Calculated properties

Task: estimate the HSE result for hexagonal Ra2AcSbO6 (P63mc).
Answer: computed band gap 4.29 eV

Q: What does an optimally tuned hybrid with spin-orbit coupling give for Cs2Hg3Te4 (Ibam)?
A: The computed band gap is 2.07 eV.

Task: estimate the HSE result for monoclinic TlAu2I3 (C2/m).
Answer: computed band gap 2.11 eV

Q: What does HSE give for orthorhombic BeMoN2 (Pnnm)?
A: The computed band gap is 1.63 eV.

Task: estimate the r²SCAN result for tetragonal Pd2Pb13Bi2 (I4/mmm).
Answer: computed band gap 0.00 eV

Q: What does HSE give for Cs3KO (P63/mmc)?
A: The computed band gap is 0.00 eV.

Task: estimate the HSEsol result for trigonal ordered CdI0.5Cl1.5 (P-3m1).
Answer: computed band gap 4.06 eV

Q: What does HSEsol give for cubic Rb2NaBiCl6 (Fm-3m)?
A: The computed band gap is 4.62 eV.

Q: What does r²SCAN+rVV10 give for monoclinic LiAg2SbS3 (Cc)?
A: The computed band gap is 1.71 eV.

Task: estimate the r²SCAN result for cubic potassium closo-hexaborate (Fm-3m).
Answer: computed band gap 5.32 eV

Task: estimate the r²SCAN result for PdAuSn3Bi3 (R3m).
Answer: computed band gap 0.00 eV

Q: What does r²SCAN+rVV10 give for orthorhombic CuAsSe (Cmc21)?
A: The computed band gap is 0.00 eV.

Task: estimate the LDA result for NaBF4 (Pmn21).
Answer: computed band gap 8.02 eV

As measured, BaGa2GeSe6 (alloy, R3) has a band gap of 2.22 eV.
Q: What does r²SCANh give for BaGa2GeSe6 (P1)?
A: The computed band gap is 2.96 eV.

Task: estimate the r²SCAN result for monoclinic ZrCu2Zn3P4 (P2/m).
Answer: computed band gap 0.00 eV

Q: What does GGA-PBE give for orthorhombic Pb4O3I2 (C222)?
A: The computed band gap is 0.88 eV.